DFT results

According to MACE-MPA-0 (machine-learned potential), Ti3NbCN3 in Cm has a bulk modulus of 265 GPa.
At the PET-OMat-S (machine-learned potential) level, EuSrAsI in #160 shows a lowest optical phonon at the zone centre (negative if imaginary) of 55.90 cm⁻¹.
At the PBEsol+D3(BJ) level, MgHg2S3 in #156 shows a calculated band gap of 0.18 eV.
At the r2SCAN level, a zirconium-on-hafnium substitution (site 1 of 2) in Hf3Ti2N5 in #166 (Zr doping level: 16.7%) shows a density of states within about 0.4 eV of the Fermi level of 0.362 states/eV per atom.
According to PBE+D3(BJ), a chlorine-on-sulfur substitution (site 1 of 2) in rhombohedral WS2 (substitution level 1/32) has a lattice constant a of 3.154 Å, a lattice constant c of 18.18 Å, a mean distance from the doped site to its 3 nearest neighbours of 2.505 Å and a change in volume per atom of 0.056 %.
At the r2SCAN level, Ca2Cu6P5 in #69 shows a lattice constant a of 5.646 Å, a lattice constant b of 5.650 Å and a lattice constant c of 24.43 Å.
At the r2SCAN level, the (111) surface of L12 Cu3Au in Pm-3m (4.3 Å film) shows a surface energy of 1.27 J/m².
At the PBE+D3(BJ) level, NbWS4 in #59 shows a volume of 18.0 Å³ per atom.
At the PBE+D3(BJ) level, Sb2SeTe2 in #160 shows a volume of 29.5 Å³ per atom. As measured, Sb2SeTe2 (R-3m) has a volume of 30.32 Å³/atom (302 K, diffraction).
At the PBE+D3 level, a neutral sulfur vacancy (site 1 of 2) in Sn2S3Te in #46 (supercell of 24 atoms) shows a calculated gap between filled and empty levels of 0.125 eV.
According to MACE-MPA-0 (machine-learned potential), a neutral antimony vacancy in Al3AsSb2 in #8 (30-atom supercell, elemental reference states) has a formation energy of 2.82 eV.
At the r2SCAN level, the (111) surface of Pd in Fm-3m (11.2 Å film) shows a density of states within about 0.2 eV of the Fermi level of 2.096 states/eV per atom.
According to revTPSS, Be4La2YScO10 in #1 (remark: doubtful: it includes the strain energy of another functional's geometry) has a formation energy of -3.10 eV per atom.
According to LDA, an aluminum-on-zirconium substitution in Zr2GeSiO8 in #115 (substitution level 1/4) has a substitution energy of 3.77 eV.
According to r2SCAN, a (010)-oriented TiNbAl6 surface in #12 (7.7 Å thick layer) has a density of states within about 0.2 eV of the Fermi level of 0.579 states/eV per atom.
At the r2SCAN level, a neutral H interstitial in Sn2Si5Ge7 in Imm2 (28-atom cell) shows a largest shift of a host atom of 0.560 Å.
According to PBEsol, a (100)-oriented SrSnP surface in #129 (8.6 Å thick layer) has a work function of 3.42 eV.
According to PBE, a neutral selenium vacancy (next to 3 Sn) in a sheet of PbSnSe2Te (supercell of 35 atoms) has a height between the outermost atoms of 8.077 Å, a mean outward shift of the defect site's first shell of neighbours of 0.211 Å and a largest shift of a host atom of 0.650 Å.
At the PBE+rVV10L level, a neutral W vacancy in WMoO6 in P4cc (32-atom cell) shows a calculated gap between filled and empty levels of 0.000 eV.
According to PET-OMat-S (machine-learned potential), neutral phosphorus on the aluminum site in zinc-blende AlP (54-atom supercell, P-rich conditions) has a formation energy of 1.47 eV.
At the HSE06@PBE level, the (100) surface of Ga3PAs2 in I-4m2 (7.9 Å film) shows an electron affinity of 3.76 eV.
According to PBE, Fe3NiB4 in #6 has a magnetic moment of 0.30 μB per atom.
According to PBE, a neutral Pt-on-Pd antisite in L10 PdPt in P4/mmm (32-atom cell) has a mean outward shift of the defect site's first shell of neighbours of -0.001 Å and a largest shift of a host atom of 0.015 Å.
At the PBEsol+D3 level, a (100)-oriented In2SeS surface in #31 (6.0 Å thick layer) (remark: doubtful: it includes the strain energy of another functional's geometry) shows a surface energy of 0.84 J/m².
According to AM05, Ag2GeS3 in #36 (remark: doubtful: it includes the strain energy of another functional's geometry) has a formation energy of -0.17 eV per atom. In experiments on it, the formation enthalpy is -198 kJ/mol (298 K, EMF).
At the LDA level, Ti3CN2 in #71 shows a density of states within about 0.4 eV of the Fermi level of 0.340 states/eV per atom.
According to LDA, a (001)-oriented SeS surface in #123 (8.2 Å thick layer) has a surface energy of 0.31 J/m².
At the PBEsol level, the (010) surface of Sb4Se3Te3 in C2/m (6.2 Å film) shows a work function of 4.78 eV.
At the PBE level, a (11-20)-oriented ScTaC2 surface in #166 (9.5 Å thick layer) shows a density of states within about 0.2 eV of the Fermi level of 0.274 states/eV per atom.
At the B3LYP level, CaCdC2O6 in #148 (remark: doubtful: it includes the strain energy of another functional's geometry) shows an energy of mixing from CaCO3 and CdCO3 in the R-3c structure of -0.314 meV/atom.
At the SevenNet-l3i5 (machine-learned potential) level, a neutral silicon vacancy in 3R-CaSi2 (-1.2% biaxial (0001) strain, 48-atom supercell, Si-rich conditions) shows a formation energy of 2.08 eV.
According to WC, a (110)-oriented Ru2GeSi surface in #123 (4.2 Å thick layer) has a density of states within about 0.2 eV of the Fermi level of 0.885 states/eV per atom.